Computed values

Hf4ZrS10 (space group C2/m), +3% shear strain between [010] and [001] by r²SCAN+D3(BJ) (remark: doubtful) → mean electron mass 0.60 electron masses
CaCoAgSi2 (space group I-4m2, no. 119) by SevenNet-0 (machine-learned potential) (remark: without LO-TO splitting) → top optical phonon 380 cm⁻¹
LiNi2As2 (space group I4/mmm, no. 139) by DFT (r2SCAN) → volume 15 Å³ per atom
Pb3CdSe4 (space group I4/mmm, no. 139), at 8 GPa by WC → volume 25 Å³ per atom
Co2Cu4Al (space group C2/m, no. 12), -3% biaxial strain in the (001) plane, other dimensions held by PET-OMat-S (machine-learned potential) → energy relative to the unstrained cell 24.87 meV/atom, mean in-plane stress, positive in tension -12.25 GPa
Ba2CdSe2F2 (space group P-4m2), +2.4% shear strain between [100] and [001] by hybrid DFT (HSE06) → calculated band gap 2.9 eV
wurtzite zinc telluride (space group P63mc, no. 186), -3% biaxial strain in the (11-20) plane by DFT (PBEsol) → calculated band gap 1.2 eV [observed: ZnTe (P63mc): band gap = 2.3 eV (nanostructure, micro-photoluminescence of single nanowires at room temperature)]
RbAlAsH (space group P63mc) by DFT (r2SCAN) → elastic constant C33 55.53 GPa, elastic constant C44 23.32 GPa, Poisson's ratio (Hill average) 0.230, longitudinal speed of sound in a polycrystal 4.580 km/s, transverse speed of sound in a polycrystal 2.712 km/s, elastic Debye temperature 313.3 K
NiAg2 (space group C2/m), at 16 GPa by PET-OMat-S (machine-learned potential) → volume 14 Å³ per atom
KSeO4 (space group P-1, no. 2) by DFT (r2SCAN) (remark: without LO-TO splitting) → top optical phonon 954 cm⁻¹
LaY2RhPd2Al3 (space group Amm2), +1.5% uniaxial strain along [001] by OFR2 → density of states within about 0.2 eV of the Fermi level 0.699 states/eV per atom
C8H6N2O2Te4 (space group P-1, no. 2), at 4 GPa by r²SCAN+D3(BJ) → lattice constant a 3.748 Å, lattice constant b 6.587 Å, lattice constant c 11.26 Å, density 4.230 g/cm³, mean distance to the nearest neighbour 1.367 Å, shortest distance from H to its first shell of neighbours 1.086 Å
alpha-quartz GeO2 (space group P3121), -3% uniaxial strain along [0001], other dimensions held by DFT (r2SCAN) (remark: doubtful) → hole mass (harmonic mean over directions) 3.658 m_e
Al2Ga2N3As (space group P3m1, no. 156), -3.6% uniaxial strain along [0001], other dimensions held by DFT (PBEsol) → calculated band gap 0.0 eV
Sc3Pb7 (space group Cmmm, no. 65) by hybrid DFT (HSE06) → energy of formation -0.2 eV per atom
Co2Ni3Pd3 (space group P2/m, no. 10), +2% uniaxial strain along [010] by DFT (PBEsol) → net moment 0.8 μB per atom